When RhY3Si3 in P-1 is calculated with optB88-vdW, the near-Fermi-level density of states (DOS, window half-width ≈ 0.4 eV) is 0.601 states/eV per atom. We ran HSE06 on Cd4Na4As3P in P-43m and found that its hole effective mass (harmonic mean over directions) is 0.081 m₀ and its NaCdAs–NaCdP mixing energy (F-43m endmembers as reference) is 2.295 meV per atom. When HfAgYS4 in Imma is calculated with HSE06, the calculated widest gap in the density of states around E_F is 1.711 eV and the calculated E_LUMO − E_HOMO is 1.711 eV. When a neutral As-on-P antisite (site 2 of 2) in In5NP2As2 in Cm (30-atom cell) is calculated with HSE06, the calculated E_LUMO − E_HOMO is 0.097 eV. We ran HSE06 on Ta2FeO6 (010) in C2/m (d_slab = 5.6 Å) and found that its net spin moment is 0.4 μ_B/atom. We ran r2SCAN on a germanium atom occupying an aluminum lattice site in Al2ScSi in P4/mmm (1/16 substitution) and found that its unit-cell parameter a is 3.930 Å, its lattice parameter c is 4.291 Å, its mean dopant–neighbour distance over the 12 closest atoms is 2.924 Å and its ΔV_atom/V_atom is 0.450 %. When the (110) surface of VInF3 in C2/m (11.1 Å film) is calculated with r2SCAN+D3(BJ)-ATM, the highest spin magnetic moment among all atomic sites is 2.018 μ_B. When a niobium atom occupying a tantalum lattice site in Ta2LaBa3O9 in P-3m1 (1/6 substitution) is calculated with r2SCAN, the ΔE_sub is 0.3 eV. When PtLi2O3 (010) in C2/m (d_slab = 13.5 Å) is calculated with OFR2 (remark: doubtful: it includes the strain energy of another functional's geometry), the surface energy σ is 2.9 J/m^2. We ran r2SCAN on a neutral Nb vacancy in Sr2Nb2O7 in C2/m (33-atom cell, from the pure elements) and found that its formation energy E_f is 14.1 eV. When a neutral Y interstitial in Be2Y2SiO7 in P-421m (48-atom cell, from the pure elements) is calculated with PBEsol, the formation energy E_f is 7.3 eV. We ran SevenNet-0 (machine-learned potential) on Al2GaRhSc3Ge2 in Amm2 and found that its V/N is 17 A^3/atom. When Te substituting for Br in Rb2SeBr4 in I4/mmm (1 in 16) is calculated with r2SCAN+D3(BJ)-ATM, the total magnetization of the cell is 1 μ_B and the highest spin magnetic moment among all atomic sites is 0.291 μ_B. We ran r2SCAN on a vanadium atom occupying a tungsten lattice site (site 3 of 4) in W3Ta2 in P4/mmm (1/24 substitution) and found that its unit-cell parameter a is 3.208 Å, its lattice parameter c is 16.07 Å, its mean dopant–neighbour distance over the 14 closest atoms is 2.945 Å and its ΔV_atom/V_atom is -0.325 %. We ran r2SCAN on BaSb2B2O7 in R32 and found that its formation energy is -2.3 eV per atom. We ran HSE12s on Ti4NbGe3 in I4/mcm and found that its calculated band gap is 0.0 eV. When MnFeCu4Ga6 in I4/mmm is calculated with r2SCAN (remark: doubtful: the cell and its end members may not have kept one structure), the FeCu2Ga3–MnCu2Ga3 mixing energy (P4/mmm endmembers as reference) is 19.30 meV per atom. We ran r2SCAN on GaIn4Sc5 (110) in P4/mmm (d_slab = 9.0 Å) and found that its electron work function is 3.8 eV. When a bismuth atom occupying an aluminum lattice site in AlAgS2 in P3m1 (1/9 substitution) is calculated with LDA (remark: doubtful: it includes the strain energy of another functional's geometry), the ΔE_sub is 2.6 eV. We ran HISS on HgCdTe2 (110) in I-42d (d_slab = 6.9 Å) and found that its ionisation energy is 5.7 eV. When Ga2AgSc8 in C2/m is calculated with HSE12, the calculated band gap is 0.0 eV. We ran r2SCAN+SOC on Ru5ZrSc4 (110) in P4/mmm (d_slab = 9.0 Å) and found that its electron work function is 4.1 eV. When a beryllium atom occupying a platinum lattice site in moncheite (PtTe2) (1/9 substitution) is calculated with PBEsol, the near-Fermi-level density of states (DOS, window half-width ≈ 0.4 eV) is 0.371 states/eV per atom. We ran r2SCAN+D3(BJ) on a germanium atom occupying an aluminum lattice site in AlLa3BeS7 in P63 (1/4 substitution) and found that its total magnetization of the cell is 1 μ_B and its highest spin magnetic moment among all atomic sites is 0.221 μ_B. We ran r2SCAN on CuAu2Ti (110) in P4/mmm (d_slab = 4.2 Å) and found that its surface energy σ is 1.4 J/m^2. When the neutral aluminum vacancy in AlZn3 in P4/mmm (32-atom simulation cell, Al-rich chemical potentials) is calculated with SOGGA (remark: doubtful), the formation energy E_f is 0.4 eV. We ran HISS on the (001) surface of KGaSe2 in C2/c (21.4 Å film) and found that its ionisation energy is 6.2 eV. In experiments on ScN (Fm-3m), the volume is 11.46 Å³/atom (diffraction). We ran MACE-MPA-0+D3(BJ) (machine-learned potential) on zincblende ScN and found that its V/N is 14 A^3/atom. When a (001) surface slab of ZrSc2N3 (approximately 10 Å thick, {110} in cubic notation, with yttrium replacing the outermost scandium) is calculated with r2SCAN, the near-Fermi-level density of states (DOS, window half-width ≈ 0.2 eV) is 0.400 states/eV per atom. When ZnPtSr in P-62m is calculated with r2SCAN+SOC, the calculated band gap is 0.0 eV. When Cd substituting for Ag in Sc3AgIn2 in P-3m1 (1 in 6) is calculated with PBEsol, the near-Fermi-level density of states (DOS, window half-width ≈ 0.4 eV) is 0.822 states/eV per atom. We ran LAK on MgCs2Cl4 (100) in I4/mmm (d_slab = 12.6 Å) (remark: doubtful: it includes the strain energy of another functional's geometry) and found that its surface energy σ is 0.3 J/m^2.